tetragonal RuIrNi2Si8 [P4/mmm]
functional: HSE
calculated band gap: 0.0 eV

WZ InP, +1.5% uniaxial strain parallel to [1-100]
functional: WC
calculated band gap: 0.5 eV
experiment: InP (P63mc): band gap = 1.42 eV (nanostructure, 300 K, photoluminescence)

β-ZnMoO4
functional: DD-RSH-CAM
calculated band gap: 4.7 eV
experiment: band gap = 3.22 eV (wolframite)

tetragonal Mn5NiSn2N2 [I4/mmm]
functional: r²SCAN
calculated band gap: 0.0 eV

trigonal CdIr2Sn2 [P-3m1], biaxially strained by +2% in the (0001) plane
functional: GGA-PBEsol
calculated band gap: 0.0 eV

Ga7P3As3Sb [R3m]
functional: HSE
calculated band gap: 0.6 eV

monoclinic Pb2MgSnSe4 [P2/m], +2.25% [010] uniaxial strain, lateral dimensions fixed
functional: HISS
calculated band gap: 0.3 eV

rhombohedral Mg2ScWO6 [R3]
functional: r²SCAN
calculated band gap: 0.0 eV

ThCr2Si2-type SrCo2Si2, ε_biax = +1% in the (001) plane, all other strains zero
functional: GGA-PBEsol
calculated band gap: 0.0 eV

spinel CdIn2O4
functional: PBE0
calculated band gap: 3.2 eV

trigonal ordered VI0.25Br1.75 [P3m1]
functional: GW (G0W0 from r2SCAN)
remark: not the ground state
calculated band gap: 3.7 eV

L12 CoPt3
functional: r2SCAN+rVV10
calculated band gap: 0.0 eV

trigonal KInS2 [P3m1]
functional: WC
calculated band gap: 1.6 eV

tetragonal ordered Zr0.5Ti0.5Al3 [P4/mmm]
functional: r²SCAN
calculated band gap: 0.0 eV

rhombohedral Au2CuIn2Sn [R3m]
functional: GGA-PBEsol
calculated band gap: 0.0 eV

CsRb5Au2Br4 [C2/m], -1.5% biaxial strain in the (001) plane
functional: HSE
calculated band gap: 3.8 eV